With r2SCAN, we obtain for Bi4PO4Br (C2/m) an orientationally averaged effective hole mass (harmonic average) of 0.559 m₀.

With r2SCAN, we obtain for Cd2SbVO6 (Cmc21) a net magnetic moment μ of 0.00 Bohr magnetons per atom.

Calculations on YSc2InN4 (I-4m2) (+1.5% biaxial strain in the (001) plane, other dimensions held) with PBEsol (remark: doubtful) yield a mean high-frequency relative permittivity of 10.60 and a n∞ (orientational average) of 3.256.

Calculations on W2Si3C5 (P3m1) with LDA (remark: doubtful: it includes the strain energy of another functional's geometry) yield an E_form of 0.19 eV per atom.

Calculations on intermetallic RuCu (Pm-3m) with PET-OMat-S (machine-learned potential) yield a mean atomic volume of 12.9 A^3/atom.

Calculations on intermetallic TiTa (Pmm2) with PBE (remark: doubtful: it includes the strain energy of another functional's geometry) yield an E_form of 0.12 eV per atom.

Calculations on a two-dimensional crystal of Bi2Se2Te with PBE+D3(BJ) yield a CBM depth below vacuum of 4.76 eV.

With PET-MAD-S 1.6 (machine-learned potential), we obtain for AgSbS2 (silver antimony sulfide) (R-3) an E_form of -0.26 eV per atom. In experiments on AgSbS2 (phase not stated), the formation enthalpy is -103 kJ/mol (298 K, EMF).

With CHGNet 0.3.0 (machine-learned potential), we obtain for B2 AlIr a mean atomic volume of 13.7 A^3/atom.

With PBE, we obtain for Hf3SnO8 (hafnium tin oxide) (P4/mmm) an E_form of -2.86 eV per atom.

Calculations on MgSiAs2 (magnesium silicon arsenide) (Pna2_1) with PBE yield a mean atomic volume of 24.2 A^3/atom.

Calculations on CoNiTi2O6 (R3) with LAK (remark: doubtful: it includes the strain energy of another functional's geometry) yield an E_form of -2.57 eV per atom.

Calculations on Sn4Ge9Si3 (P3m1) with PET-MAD-S 1.6 (machine-learned potential) yield a minimum optical phonon frequency ω_min at the Γ point (imaginary modes negative) of 24.25 1/cm.

Calculations on PbFCl-type yttrium oxychloride (under biaxial strain of +3% in the (110) plane) with PET-OMat-S+D3(BJ) (machine-learned potential) yield a mean atomic volume of 17.3 A^3/atom. Measurements on unstrained YOCl (P4/nmm) find a volume of 16.75 Å³/atom (diffraction).

With PBEsol, we obtain for KN3 (P4/mmm) a c44 of 0.03 GPa.

Calculations on intermetallic MnFe2Ni9 (P-3m1) (uniaxial strain ∥ [11-20]: +3%) with MEAM (force field) yield an energy difference ΔE with respect to the unstrained lattice of 6.237 meV per atom and a uniaxial stress σ (positive in tension) of 5.664 GPa.

With LDA, we obtain for intermetallic Nb2Co3Ag (R-3m) (remark: doubtful) an E_form of 0.13 eV per atom.

With PET-OMat-S (machine-learned potential), we obtain for Ag3Cu3In2 (Pmm2) an E_form of 0.04 eV per atom.

With HSE06, we obtain for CdI2-type hafnium diselenide a calculated lowest direct band-gap energy E_dir of 2.147 eV. Measurements on it find a smallest direct gap of 2.02 eV (1T, reflectivity).

With TPSS, we obtain for Sr2SbNbO6 (Pmm2) a mean atomic volume of 16.4 A^3/atom.

Calculations on intermetallic WCo2 (Fd-3m) with LDA (remark: doubtful) yield a mean atomic volume of 11.3 A^3/atom.

Calculations on Ge2Sb2S5 (P-3m1) with LDA yield a mean atomic volume of 20.9 A^3/atom.

With PBEsol, we obtain for AlInO3 (aluminum indium oxide) (R3c) (under biaxial strain of -1.6% in the (0001) plane) an electron effective mass m* of 0.30 m₀.

With r2SCAN, we obtain for In2GaAs2Sb (P-3m1) (under biaxial strain of -1.6% in the (0001) plane) (remark: doubtful) an energy difference ΔE with respect to the unstrained lattice of 4.332 meV per atom.